DFT results

* 4H-silicon carbide (P6₃mc), (0001) biaxial strain, ε = -1.2%: PBE strain normal to the (0001) plane 0.234 %
* hexagonal tungsten disilicide (P6₄22): CHGNet 0.3.0 (machine-learned potential) volume 13.6 Å³ per atom [measured: WSi2 (I4/mmm): volume = 13.48 Å³/atom (diffraction)]
* C (carbon) (Ia-3), (110) biaxial strain, ε = -2.4%: Tersoff (force field) energy relative to the unstrained cell 20.83 meV/atom, mean in-plane stress, positive in tension -26.74 GPa
* WMo₃S₈ (Pmm2): GFN1-xTB (tight binding) (remark: doubtful: it relaxed to a cell whose proportions differ from the given one's by over 8%) bulk modulus 56 GPa
* Mo₄S₅Te₃ (Pm), uniaxial strain ∥ [010]: +1%: HSE06@PBE calculated band gap 0.67 eV
* HfSO₅ (Pnma): PBE density 4.253 g/cm³, mean distance to the nearest neighbour 1.609 Å, lattice constant a 11.68 Å, lattice constant b 5.570 Å, lattice constant c 6.973 Å, mean distance from the Hf site to its 6 nearest neighbours 2.096 Å
* FeCo (I4₁/amd): PBEsol density of states within about 0.2 eV of the Fermi level 1.183 states/eV per atom, mean Fermi velocity 2.476 10⁵ m/s, spin polarisation near the Fermi level -39.61 %, largest spin moment on one atom 2.438 μB, Drude plasma energy (mean over directions) 5.928 eV, Drude plasma energy (in the basal plane) 5.997 eV [measured: FeCo (CuZn type, Pm-3m): ordered moment = 3 μB (for Fe, ordered state)]
* LiMnO2 (P2/c), at 4 GPa: PBE volume 9.0 Å³ per atom [measured: LiMnO2 (Pmmn) at ambient pressure: volume = 9.23 Å³/atom (diffraction)]